Task: estimate the an optimally tuned hybrid result for K3SmAs2S8 in C2/c (on the r2SCAN+rVV10 structure) (remark: 4f levels left out).
Answer: calculated band gap 3.78 eV
Measurements on it find a band gap of 2.2 eV (UV/vis/NIR spectroscopy).

Task: estimate the HSE06 hybrid DFT result for alpha-Bi2O2(SeO3) in Aem2.
Answer: calculated least direct gap 4.42 eV

Task: estimate the DFT-LDA result for K3Mo10O30 in C2/m.
Answer: formation energy -2.29 eV per atom

Q: What does HSE06+D3 give for AgNbO3 in Pbcm?
A: The calculated band gap is 3.16 eV.
Measurements on it find an optical gap of 2.8 eV (roughly, at an unstated temperature, by optical absorption, on a polycrystal).

Q: What does revPBE+D3 give for LuMnO3 in P63cm?
A: The lattice constant a is 6.014 Å and the lattice constant c is 11.465 Å.
In experiments on it, a = 6.042, c = 11.37 Å (hexagonal).

Q: What does r2SCAN0 give for orthorhombic Cl1 O3 Pb1 V1 in Pnma (cell and ions relaxed in r2SCAN+rVV10)?
A: The calculated least direct gap is 4.25 eV.
When it is measured, the band gap is 2.25 eV (powder, diffuse reflectance).

Task: estimate the r2SCAN+U result for monoclinic Cu2 O5 S1 in C2/m.
Answer: lattice constant a 9.376 Å, lattice constant b 6.298 Å, lattice constant c 7.644 Å and cell angle β 122.25 degrees
When it is measured, a = 9.355, b = 6.312, c = 7.628 Å (monoclinic dolerophanite, C2/m setting, x-ray diffraction, on the paper's own axes).

Q: What does MS2 give for alpha-Sn (remark: without LO-TO splitting)?
A: The highest zone-center phonon frequency is 176 cm⁻¹.
Measurements on Sn (diamond cubic (alpha-Sn), Fd-3m) find a highest zone-centre phonon of 198 cm⁻¹ (film, 300 K, Raman spectroscopy).

Q: What does SCAN give for α-Zr in P6_3/mmc?
A: The elastic constant C33 is 165 GPa, the elastic constant C44 is 29.7 GPa and the elastic constant C66 is 44.0 GPa.
In experiments on it, the C33 is 164.8 GPa (hcp, single crystal, 298 K), the C44 is 32 GPa (single crystal, ultrasonic) and the C66 is 35.3 GPa (α, single crystal, 298 K).

Task: estimate the HSEsol result for defect chalcopyrite ZnGa2S4 in I-4.
Answer: volume 20.4 Å³ per atom

Task: estimate the HSE06 hybrid DFT result for monoclinic Cl5 Pb2 Rb1 in P2_1/c (cell and ions relaxed in r2SCAN+rVV10).
Answer: calculated band gap 4.61 eV
Experimentally, it has a band gap of 4.83 eV (monoclinic).

Task: estimate the BEEF-vdW, with its ensemble's spread result for ZrNiSn half-Heusler.
Answer: formation energy -0.64 eV per atom